DFT results

Calculations on tetragonal B2PSb (space group P-4m2) (at 4 GPa) with LDA yield a calculated E_gap of 0.54 eV. With HSE06@PBE, we obtain for aluminium nitride (AlN) (+4.5% biaxial strain in the (0001) plane, other dimensions held) a calculated E_gap of 4.48 eV. In the lab, unstrained AlN (2H, P63mc) shows a band gap of 6.2 eV (300 K). With r2SCAN, we obtain for antifluorite dipotassium hexachloroplatinate a polycrystalline shear modulus in the Voigt-Reuss-Hill approximation of 9.72 GPa, a VRH Young's modulus of 24.75 GPa, a single-crystal elastic constant C11 of 27.96 GPa, a single-crystal elastic constant C12 of 13.24 GPa and a single-crystal elastic constant C44 of 11.72 GPa. With PBEsol+D3(BJ), we obtain for tetragonal InAl2PAs2 (space group I-4m2) a hole effective mass m_h* harmonically averaged over directions of 0.215 m_e. Calculations on hexagonal Ir3Cu (space group P-6m2) with r2SCAN yield an electrical resistivity at 300 K of 16.0 uOhm cm. Calculations on trigonal AuPd2In (space group P3m1) with PBEsol (remark: without LO-TO splitting) yield a maximum zone-center phonon frequency (no LO-TO splitting) of 212 cm-1. Calculations on rhombohedral NaInSe2 (space group R-3m) (at 4 GPa) with PBEsol yield a cell length a of 3.889 Å, a c-axis lattice parameter of 20.11 Å, a theoretical density of 5.592 g/cm³, an avg. NN distance r_NN of 2.762 Å, a shortest center-to-vertex distance in the Na coordination polyhedron of 2.888 Å and a maximum distance from Na to its first-shell neighbors of 2.888 Å. In the lab, NaInSe2 (CsCl2I type, R-3m) at ambient pressure shows a = 3.972, c = 20.89 Å. Calculations on Ga2AlN3 (space group P3m1) (+2% biaxial strain in the (0001) plane) with PET-OMAD-S (machine-learned potential) yield a mean phonon thermal conductivity κ_ph at a temperature of 300 K of 96.95 W/m-K, a basal-plane (⊥ c) lattice thermal conductivity at T = 300 K of 107.3 W/m-K, a lattice thermal conductivity κ_L along c at 300 K of 76.28 W/m-K and a direction-averaged lattice contribution to the thermal conductivity at 300 K with every element isotopically pure of 105.0 W/m-K. Calculations on NbVB (space group P3m1) (on the lattice of NbVC) with SCAN yield an electronic DOS in a window of about ±0.2 eV centered on the Fermi energy of 0.610 states/eV per atom and an average v_F of 3.936 10⁵ m/s. With PET-OMAD-S (machine-learned potential), we obtain for rhombohedral InAlSb2 (space group R3m) (remark: without LO-TO splitting) a maximum zone-center phonon frequency (no LO-TO splitting) of 305 cm-1. With rev-vdW-DF2, we obtain for monoclinic AlBN2 (space group Cm) (-0.5% biaxial strain in the (001) plane) a maximum distance from Al to its first-shell neighbors of 1.907 Å and a strain component in the direction normal to (001) of 0.147 %. With PBEsol, we obtain for cubic titanium(IV) carbide a B_0 of 269 GPa. Measurements on it find a bulk modulus of 242 GPa (NaCl structure, from elastic constants). Calculations on tetragonal BeZnS2 (space group P-4m2) with PBE yield a ΔH_f of -0.91 eV per atom. Calculations on rock-salt potassium iodide with GW (G0W0@PBE) yield a calculated E_gap of 6.08 eV. In experiments on it, the band gap is 6.2 eV (B1 (NaCl-type)). With PET-OMat-S (machine-learned potential), we obtain for Hf2TaWN2 (space group P4mm) a B_0 of 195 GPa. Calculations on rock-salt MgSe (space group Fm-3m) with GW (G0W0@PBE) yield a calculated minimum direct band gap of 3.890 eV. In the lab, MgSe (zincblende, F-43m) shows a band gap of 4.0 eV. With PBEsol, we obtain for Al2GaP2As (space group I-4m2) a single-crystal elastic constant C13 of 60.09 GPa, a single-crystal elastic constant C33 of 123.4 GPa, a single-crystal elastic constant C44 of 57.99 GPa, a polycrystalline Poisson's ratio ν (Hill average) of 0.264, an estimated Vickers hardness (empirical correlation) of 6.845 GPa and a longitudinal sound velocity v_l (polycrystalline) of 6.437 km/s. With PBE, we obtain for trigonal InAlN2 (space group P3m1) (-0.8% biaxial strain in the (0001) plane) a strain energy of 1.876 meV per atom and an avg. in-plane stress (+ = tension) of -2.521 GPa. Calculations on gallium monoarsenide (GaAs) (-2.4% uniaxial strain along [110]) with LDA (remark: without LO-TO splitting) yield a maximum zone-center phonon frequency (no LO-TO splitting) of 279 cm-1. In experiments on unstrained GaAs (F-43m), the highest zone-centre phonon is 267.5 cm⁻¹ (zone-centre TO phonon). Calculations on orthorhombic VAlB (space group Cmcm) with LDA yield a calculated E_gap of 0.00 eV. With LDA, we obtain for 4H-metallic silver (space group P63/mmc) (started as P63/mmc) (remark: doubtful) an average v_F of 13.51 10⁵ m/s. Calculations on cubic K3LiI4 (space group Pm-3m) with PBE+D3(BJ) yield an electron band mass of 0.38 m_e. With GW (G0W0@PBE), we obtain for zinc telluride (ZnTe) (at 4.5 GPa) a calculated minimum direct band gap of 2.696 eV. When ZnTe (F-43m) at ambient pressure is measured, the band gap is 2.26 eV (bulk). With LDA, we obtain for Ga4Sb3As (space group P-43m) a cell volume per atom of 26.4 Å³ per atom. With PET-OMat-S (machine-learned potential), we obtain for NaLi2P (space group Fm-3m) a lowest optical-branch frequency at the BZ center (negative for an imaginary mode) of 180.5 cm-1, a mean phonon thermal conductivity κ_ph at a temperature of 300 K of 2.165 W/m-K and a direction-averaged lattice contribution to the thermal conductivity at 300 K with every element isotopically pure of 2.189 W/m-K. Calculations on hexagonal Nb2AsP (space group P-6m2) with PET-MAD-S 1.6 (machine-learned potential) (remark: without LO-TO splitting) yield a maximum zone-center phonon frequency (no LO-TO splitting) of 367 cm-1. Calculations on Mg3ZnO4 (space group I4/mmm) (+2.4% biaxial strain in the (001) plane) with PBE yield a cell volume per atom of 10.0 Å³ per atom. Calculations on B2 rhodium aluminide with PBEsol yield a cell length a of 2.972 Å, a theoretical density of 8.215 g/cm³, an avg. NN distance r_NN of 2.574 Å and an average distance from Al to its 8 nearest neighbors of 2.574 Å. Experiment gives it a = 2.99 Å (CsCl type) and a density of 8.1 g/cm³ (X-ray). With PBEsol, we obtain for cubic Ba3PbF8 (space group Pm-3m) a B_0 of 66 GPa. With PBEsol, we obtain for 4H-zinc monosulfide (space group P63mc) (started as P63mc) a cell volume per atom of 19.2 Å³ per atom. In the lab, it shows a volume of 19.81 Å³/atom (4-layer polytype, diffraction). With PBE+D3(BJ), we obtain for trigonal H2CdO2 (space group P-3m1) a B_0 of 49 GPa. In the lab, H2CdO2 (P-3m1) shows a bulk modulus of 37.6 GPa (powder, 300 K, X-ray diffraction in a diamond anvil cell). With PBE, we obtain for Al (space group Fm-3m) a cell volume per atom of 16.5 Å³ per atom. Measurements on it find a volume of 16.60 Å³/atom (diffraction).